{"formula": "ordered Mg0.5Cd0.5Se", "sg": "I-42d, tetragonal", "xc": "r2SCAN meta-GGA", "remark": "doubtful: it includes the strain energy of another functional's geometry", "E_form [eV/atom]": -1.11}
{"formula": "ordered Cd0.5Hg0.5Se", "sg": "P3m1, trigonal", "case": "(11-20) facet, 6.5 Å thin film", "xc": "PET-OMAD-S (machine-learned potential)", "E_surf [J/m²]": 0.25}
{"formula": "CaGa2Sb2", "sg": "R-3m, rhombohedral", "case": "(11-20) facet, 6.5 Å thin film", "xc": "DFT (PBE)", "remark": "doubtful", "density of electronic states g(E) within roughly 0.2 eV on either side of the Fermi level [states/eV per atom]": 0.145}
{"formula": "Pt2S2SeTe", "sg": "P3m1, trigonal", "case": "Br replacing S (site 2 of 2), 1 out of 8", "xc": "PBE+D3(BJ)", "unit-cell parameter a [Å]": 3.776, "unit-cell edge length c [Å]": 9.674, "average distance from the dopant site to its 3 nearest neighbors [Å]": 2.647, "lattice volume change on a per-atom basis [%]": 2.233}
{"formula": "AuInSn", "sg": "C2/m, monoclinic", "case": "(001) facet, 11.6 Å thin film", "xc": "DFT (PBE)", "mean distance to the closest neighbouring atom [Å]": 2.855, "distance between the top and bottom atomic planes of the slab [Å]": 8.877, "closest atom–atom distance [Å]": 2.827}
{"formula": "rutile MgF2", "sg": "P42/mnm", "xc": "PBEsol+D3", "theoretical widest gap in the density of states around EF [eV]": 6.965, "theoretical energy of the lowest unoccupied state relative to the highest occupied state [eV]": 6.965, "measured": "band gap = 12.2 eV"}
{"formula": "ordered W0.75Mo0.25Se2", "sg": "Pmm2, orthorhombic", "case": "neutral Se-site vacancy (site 3 of 4), relative to the pure elements, supercell of 24 atoms", "xc": "rev-vdW-DF2", "defect formation energy [eV]": 3.09}
{"formula": "CoGa3", "sg": "P42/mnm, tetragonal", "xc": "DFT (PBE)", "theoretical energy gap [eV]": 0.00, "measured": "band gap = 0 eV (tetragonal, a metal, no gap)"}
{"formula": "AlInN3Y", "sg": "P3m1, trigonal", "case": "(11-20) facet, 9.7 Å thin film", "xc": "r2SCAN meta-GGA", "IP [eV]": 3.86}
{"formula": "HLiO", "sg": "P4/nmm, tetragonal", "case": "freestanding sheet, 2 monolayers", "xc": "HSE06@PBE", "IP [eV]": 6.42}
{"formula": "SSeW", "sg": "P-6m2, hexagonal", "case": "As replacing S (site 1 of 2), 1 out of 12", "xc": "MACE-MPA-0+D3(BJ) (machine-learned potential)", "substitution energy [eV]": 1.88}
{"formula": "orthorhombic Te2W", "xc": "optB88-vdW", "density of electronic states g(E) within roughly 0.4 eV on either side of the Fermi level [states/eV per atom]": 0.283}
{"formula": "ordered Ge0.25Si0.75", "sg": "C2/m, monoclinic", "xc": "DFT-LDA", "incompressibility [GPa]": 91}
{"formula": "ordered CdS0.5Se0.5", "sg": "P63mc, hexagonal", "case": "(10-10) facet, 3.7 Å thin film", "xc": "PET-OMAD-S (machine-learned potential)", "E_surf [J/m²]": 0.30}
{"formula": "C15 TaV2", "sg": "Fd-3m, cubic", "case": "W replacing Ta, 1 out of 8", "xc": "DFT (PBEsol)", "unit-cell parameter a [Å]": 7.035, "average distance from the dopant site to its 16 nearest neighbors [Å]": 2.936, "lattice volume change on a per-atom basis [%]": -0.681}
{"formula": "NiAs-type CrTe", "case": "(10-10) facet, 7.0 Å thin film", "xc": "DFT-LDA", "work function [eV]": 4.60}
{"formula": "BInP2", "sg": "P3m1, trigonal", "case": "(11-20) facet, 7.3 Å thin film", "xc": "PBE+D3(BJ)", "remark": "doubtful: it includes the strain energy of another functional's geometry", "E_surf [J/m²]": 0.29}
{"formula": "3R-GaSe", "case": "neutral interstitial Li atom, 28-site supercell, μ_Ga at the Ga-rich limit", "xc": "r2SCAN+D4", "remark": "doubtful: it includes the strain energy of another functional's geometry", "defect formation energy [eV]": -0.08}
{"formula": "demicheleite-(Cl) (BiClS)", "sg": "Pnma, orthorhombic", "xc": "r2SCAN+D3(BJ)", "V/N [Å³ per atom]": 25.7, "measured": "volume = 25.33 Å³/atom (diffraction)"}
{"formula": "ordered W0.25Mo0.75", "sg": "Immm, orthorhombic", "case": "(010) facet, 6.7 Å thin film", "xc": "DFT (PBE)", "density of electronic states g(E) within roughly 0.2 eV on either side of the Fermi level [states/eV per atom]": 0.959}
{"formula": "rhombohedral Bi2Se3", "case": "freestanding sheet, 2 monolayers", "xc": "PBE+D3(BJ)", "mean distance to the closest neighbouring atom [Å]": 2.903, "thickness d from the bottommost to the topmost atom [Å]": 16.52, "mean interlayer spacing ⟨d⟩ [Å]": 9.509}
{"formula": "Cl8FeMnNa4", "sg": "P2/m, monoclinic", "case": "Pb replacing Na (7-fold site), doped with 12.5% lead", "xc": "HSE06 hybrid DFT", "theoretical energy of the lowest unoccupied state relative to the highest occupied state [eV]": 0.925, "total magnetic moment per cell [Bohr magnetons]": 17, "maximum local spin moment [Bohr magnetons]": 4.571}
{"formula": "Sb2Se3", "sg": "Pnma, orthorhombic", "case": "freestanding sheet, 2 monolayers", "xc": "PBE+D4", "IP [eV]": 4.95, "measured": "Sb2Se3 (orthorhombic, Pbnm setting, Pnma): ionisation energy = 5.13 eV ((100) face, XPS valence band edge and secondary electron cut-off)"}
{"formula": "Ga3Mg", "sg": "P63/mmc, hexagonal", "case": "neutral antisite Mg on the Ga sublattice, 24-site supercell", "xc": "r2SCAN meta-GGA", "remark": "doubtful", "density of electronic states g(E) within roughly 0.4 eV on either side of the Fermi level [states/eV per atom]": 0.392}
{"formula": "KLi4O5Ta", "sg": "P-1, triclinic", "xc": "SevenNet-0 (machine-learned potential)", "V/N [Å³ per atom]": 11.3}
{"formula": "Co2FeNi", "sg": "P4/mmm, tetragonal", "case": "(110) facet, 6.9 Å thin film", "xc": "vdW-DF-cx", "remark": "doubtful: it includes the strain energy of another functional's geometry", "E_surf [J/m²]": 2.91}
{"formula": "Ti3CoPd2Ge3", "sg": "Amm2", "case": "(010) surface, 22.9 Å film", "xc": "PET-OMat-S (machine-learned potential)", "E_surf [J/m²]": 1.80}
{"formula": "HfN3Ti2", "sg": "P2/m, monoclinic", "xc": "DFT (PBE)", "V/N [Å³ per atom]": 10.4}
{"formula": "calcite-type BInO3", "case": "Si replacing B, doped with 25% silicon", "xc": "r2SCAN meta-GGA", "unit-cell parameter a [Å]": 4.960, "unit-cell edge length c [Å]": 15.84, "average distance from the dopant site to its 3 nearest neighbors [Å]": 1.585, "lattice volume change on a per-atom basis [%]": 6.806}
{"formula": "ordered PbSe0.6Te0.4", "sg": "C2/m, monoclinic", "case": "(100) facet, 12.9 Å thin film", "xc": "PW91", "IP [eV]": 4.73}
{"formula": "D019 AlTi3", "case": "Si replacing Al, 1 out of 6", "xc": "PET-OMat-S (machine-learned potential)", "substitution energy [eV]": -0.76}
{"formula": "NbW2S4Se2", "sg": "Cm", "case": "Br substituting for S (site 3 of 4), 1 in 12", "xc": "PET-MAD-S 1.6 (machine-learned potential)", "remark": "doubtful: it includes the strain energy of another functional's geometry", "substitution energy [eV]": 0.73}